compound & symmetry & case & theory & remark & result & measured \\
\hline
L10 CoPt & P4/mmm & - & PBEsol & - & volume 13 Å³/atom & volume = 13.34 Å³/atom (diffraction) \\
InAlN$_{2}$ & #166 & $\mathrm{Sn_{In}}$, x_Sn = 14.3% & r2SCAN & - & theoretical widest gap near the Fermi level 2.064 eV; theoretical gap between filled and empty levels 0.000 eV & Al0.5In0.5N (alloy, wurtzite, P63mc): optical gap = 2.56 eV (film, sputtered on sapphire, degenerate n-type 10^20-10^21 cm-3, Burstein-Moss shifted) \\
K$_{2}$ZnCdO$_{3}$ & #4 & - & PBE & doubtful: it includes the strain energy of another functional's geometry & formation energy -1.2 eV/atom & - \\
ilmenite NiTiO$_{3}$ & - & (0001) face, 9.2 Å slab & HSE03 & - & theoretical band gap 3.4 eV & - \\
Zr2CSi & Pmc21 & neutral Si interstitial, 32-atom cell & PW91 & - & density of states within about 0.4 eV of the Fermi level 0.379 states/eV per atom & - \\
InGa$_{2}$PSb$_{2}$ & #8 & - & HSE06@PBE & - & theoretical band gap 0.8 eV & - \\
tetragonal AgGaS$_{2}$ & - & (110) face, 6.0 Å slab & PET-OMat-S (machine-learned potential) & - & surface energy 0.3 J/m2 & - \\
SrCaN & P2/m & - & PBEsol & - & volume 26 Å³/atom & - \\
Rb$_{8}$Se$_{3}$S & #221 & - & PBE & - & transverse speed of sound in a polycrystal 1.502 km/s; elastic Debye temperature 142.0 K & - \\
GaAlSb$_{2}$ & #8 & - & LDA & - & electron effective mass 0.02 m_e & - \\
TaNb$_{3}$P$_{4}$ & #5 & - & PBEsol & - & theoretical gap between filled and empty levels 0.000 eV & - \\
GaAlN$_{2}$ & #156 & (11$\bar{2}$0) face, 4.8 Å slab & HSE06@PBE & - & electron affinity 3.6 eV & - \\
BAs & #194 & nanosheet, 1-layer slab & rev-vdW-DF2 & - & electron affinity 4.3 eV & - \\
Tl$_{3}$Pb & #194 & (0001) face, 8.4 Å slab & PET-OMAD-S (machine-learned potential) & - & surface energy 0.3 J/m2 & - \\
Cd$_{5}$ZnSe$_{6}$ & #146 & neutral $\mathrm{V_{Se}}$ (site 1 of 4), 24-atom host supercell, chemical potentials taken from the elemental phases & PBE & - & formation energy 2.7 eV & - \\
orthorhombic GeS & Pnma & - & HSE06@PBE & - & theoretical band gap 1.6 eV & band gap = 1.65 eV (orthorhombic, direct) \\
Si$_{5}$GeC$_{2}$ & #121 & - & PET-OMAD-S (machine-learned potential) & - & formation energy 0.2 eV/atom & - \\
CoCu & #166 & (11$\bar{2}$0) face, 6.2 Å slab & PBEsol & - & magnetic moment 0.9 μB/atom & - \\
Ga$_{3}$Te$_{2}$Se & #8 & - & r²SCAN+D3(BJ) & doubtful: it includes the strain energy of another functional's geometry & formation energy -0.5 eV/atom & - \\
Ba$_{4}$BiSb & #107 & - & PBE & - & density of states within about 0.2 eV of the Fermi level 0.628 states/eV per atom & - \\
tetragonal CrB & - & (110) face, 5.1 Å slab & r2SCAN & - & mean distance to the nearest neighbour 1.925 Å; distance between the film's outermost nuclei 4.142 Å; shortest distance between two atoms 1.731 Å & - \\
Sc$_{3}$Al$_{2}$InN$_{6}$ & #8 & - & r2SCAN & - & mean distance from Sc to its 6 nearest neighbours 2.230 Å; mean distance from Al to its 6 nearest neighbours 2.137 Å & - \\
epsilon-Fe & - & (0001) face, 5.7 Å slab & PBEsol & doubtful & work function 4.4 eV & Fe (phase not stated): work function = 4.5 eV (value at 0 K) \\
ZrMo3Te8 & Pm & P substituting for Te (site 3 of 8), 1 in 16 & r²SCAN+rVV10 & - & density of states within about 0.4 eV of the Fermi level 0.502 states/eV per atom & - \\
CoPtGeSi & Pmc21 & - & r2SCAN & - & lattice constant a 3.447 Å; lattice constant b 6.067 Å; lattice constant c 5.327 Å; density 10.57 g/cm³; mean distance to the nearest neighbour 2.309 Å; shortest distance between two atoms 2.281 Å & - \\
Ti$_{2}$SiTe$_{6}$ & #12 & (010) face, 3.6 Å slab & revPBE & - & electron affinity 4.4 eV & - \\
SnSi & #51 & (100) face, hydrogen-terminated film, 4.2 Å thick & PBE & - & electron affinity 3.2 eV & - \\
TaW$_{2}$MoS$_{8}$ & #1 & - & GFN1-xTB (tight binding) & - & bulk modulus 59 GPa & - \\
WRu & Amm2 & - & r2SCAN & - & volume 15 Å³/atom & - \\
Ga$_{2}$PSb & #160 & (11$\bar{2}$0) face, 4.1 Å slab & vdW-DF & - & electron affinity 3.6 eV & - \\
hexagonal close-packed Zr & - & (0001) face, 10.2 Å slab & PBEsol & - & density of states within about 0.2 eV of the Fermi level 1.548 states/eV per atom & - \\
Zr$_{3}$GeSi$_{2}$N$_{8}$ & #6 & - & PBE & doubtful & hole mass (harmonic mean over directions) 1.534 m_e & - \\